Simulation summary

## tetragonal Ba2AlTaO6 in P4/mmm, +2% (001) biaxial strain
DFT (PBEsol) results
remark: without LO-TO splitting
maximum zone-center phonon frequency (no LO-TO splitting): 728 cm⁻¹

## tetragonal MoGeSi in I4mm, +1% (001) biaxial strain
DFT (PBE) results
remark: doubtful
DOS near EF (about ±0.2 eV): 0.126 states/eV per atom

## monoclinic ScBiO3 in Cc
DFT (PBEsol) results
volume per atom: 13.5 Å^3/atom
experimental value: ScBiO3 (C2): volume = 13.73 Å³/atom (diffraction)

## monoclinic Mg2GeSiO6 in Cc, shear strain of +4.5% between the [100] and [010] directions
DFT (PBEsol) results
average distance from each atom to its closest neighbor: 1.745 angstrom
shortest O–X distance (X in the first shell): 1.607 angstrom
maximum distance from O to its first-shell neighbors: 1.801 angstrom